First-principles data

DFT-r2SCAN gives Au<sub>2</sub>Ga<sub>2</sub>Se<sub>3</sub>Te (C2) (remark: without LO-TO splitting) a highest-frequency Γ mode without LO–TO splitting of 237 cm-1.
optB88-vdW gives Sr<sub>2</sub>Ru<sub>4</sub>Si<sub>2</sub>AsP (Amm2) (-3% uniaxial strain along [010]) a N(E) within ~0.2 eV of E<sub>F</sub> of 0.456 states/eV per atom.
DFT-PBEsol predicts that Nb<sub>4</sub>Se<sub>3</sub>S (P-6m2) (at 15 GPa) (remark: without LO-TO splitting) has a highest-frequency Γ mode without LO–TO splitting of 412 cm-1.
PET-OMAD-S+D3(BJ) (machine-learned potential) gives MgSiO<sub>3</sub> (C2/m) (+2.4% biaxial strain in the (001) plane) a volume of 10.2 Å³/atom. Measurements on unstrained MgSiO3 (Pbca) find a volume of 10.41 Å³/atom (diffraction).
DFT-PBEsol gives HfGe (Fm-3m) an enthalpy of formation of -0.65 eV atom⁻¹.
DFT (LDA) gives LaTaO4 (Cmc21) (remark: doubtful: it includes the strain energy of another functional's geometry) an enthalpy of formation of -3.58 eV atom⁻¹.
HISS gives Ir<sub>2</sub>AuZn<sub>3</sub> (Cmmm) a N(E) within ~0.2 eV of E<sub>F</sub> of 0.145 states/eV per atom.
DFT-PBEsol predicts that 15R-SiC (R3m) (-0.8% biaxial strain in the (11-20) plane) has an E(ε) − E(0) of 2.286 meV/atom and a direction-averaged in-plane stress σ<sub>ip</sub> (positive for tension) of -4.472 GPa.
DFT-r2SCAN gives InBiO<sub>4</sub> (P2/c) (+3% biaxial strain in the (001) plane) (remark: without LO-TO splitting) a highest-frequency Γ mode without LO–TO splitting of 633 cm-1.
DFT-HSE06 gives Rh<sub>3</sub>Si (I4/mcm) a N(E) within ~0.2 eV of E<sub>F</sub> of 0.589 states/eV per atom.
DFT-r2SCAN predicts that ZrTiC<sub>2</sub> (P4/mmm) has a N(E) within ~0.2 eV of E<sub>F</sub> of 0.136 states/eV per atom, a polarization-averaged intraband plasma energy of 3.343 eV, an in-plane Drude plasma frequency of 3.312 eV, a Drude ħω_p (c-axis component) of 3.405 eV, a direction-averaged resistivity scaling figure of merit (ρ<sub>0λ</sub>) of 28.16 10⁻¹⁶ Ω m² and an in-plane ρλ product of 29.01 10⁻¹⁶ Ω m².
HSE12s gives LaRu2Si2N (I4/mmm) (+3% uniaxial strain along [110]) a volume of 15.9 Å³/atom.
MS-PBEl gives Ba<sub>2</sub>HfOS<sub>3</sub> (Immm) a directional harmonic mean hole mass ⟨1/m<sub>h</sub>*⟩⁻¹ of 0.688 mₑ.
DFT-r2SCAN gives TaNi<sub>5</sub> (P-62m) (on the lattice of VNi5) a N(E) within ~0.2 eV of E<sub>F</sub> of 0.721 states/eV per atom.
DFT-r2SCAN gives RbKAuAs (P2<sub>1</sub>/m) (-2.25% biaxial strain in the (010) plane, other dimensions held) an E(ε) − E(0) of 6.281 meV/atom and a direction-averaged in-plane stress σ<sub>ip</sub> (positive for tension) of -1.526 GPa.
r2SCAN+rVV10 gives Zn<sub>6</sub>S<sub>3</sub>Se<sub>2</sub>Te (P3m1) a directional harmonic mean hole mass ⟨1/m<sub>h</sub>*⟩⁻¹ of 0.325 mₑ.